DFT results

[GGA-PBEsol] rock-salt BaSe (Fm-3m), +0.75% biaxial strain in the (001) plane: volume per atom = 36.1 Å³ per atom [experiment: unstrained BaSe (Fm-3m): volume 35.94 Å³/atom (diffraction)]
[MACE-MPA-0 (machine-learned potential)] barium titanate (Amm2): volume per atom = 13.5 Å³ per atom [experiment: volume 12.87 Å³/atom (diffraction)]
[GGA-PBE] GeNiPtSi (Pmn2_1): volume per atom = 14.7 Å³ per atom
[GGA-PBE] CrFeB8 (C2/m): volume per atom = 7.4 Å³ per atom
[GGA-PBEsol] ordered Ga0.25Al0.75As (P-3m1), under biaxial strain of -2.4% in the (11-20) plane: volume per atom = 18.0 Å³ per atom
[GGA-PBE] CaF6InLi (P-31c): volume per atom = 13.8 Å³ per atom
[GFN1-xTB (tight binding)] Ge2SiSn3 (P3m1): volume per atom = 28.0 Å³ per atom
[PBE+U] Co3LaO7Sr2 (P2): volume per atom = 13.6 Å³ per atom
[GGA-PBEsol] CoGe4Ni3 (Pm), uniaxial strain ∥ [001]: -1%: volume per atom = 13.0 Å³ per atom
[PET-MAD-S 1.6 (machine-learned potential)] Ge2PbSi (P3m1), at 3 gigapascals: volume per atom = 25.1 Å³ per atom
[optB88-vdW] NiPt (R-3m), at 1.5 gigapascals: volume per atom = 13.5 Å³ per atom
[PBE+D3] MgZnO2 (R-3m), +1.6% biaxial strain in the (0001) plane: volume per atom = 10.0 Å³ per atom
[GGA-PBE] O9Pb2SnTi3 (P4/mmm): volume per atom = 12.4 Å³ per atom
[GGA-PBE] AuNiSe2 (Amm2): volume per atom = 22.6 Å³ per atom
[rev-vdW-DF2] FeS4Ta (P-6m2), under biaxial strain of +1.5% in the (0001) plane: volume per atom = 18.1 Å³ per atom
[PET-OMAD-S (machine-learned potential)] ordered Ba0.5Sr0.5ZrO3 (P4/mmm), under biaxial strain of -2% in the (001) plane: volume per atom = 13.9 Å³ per atom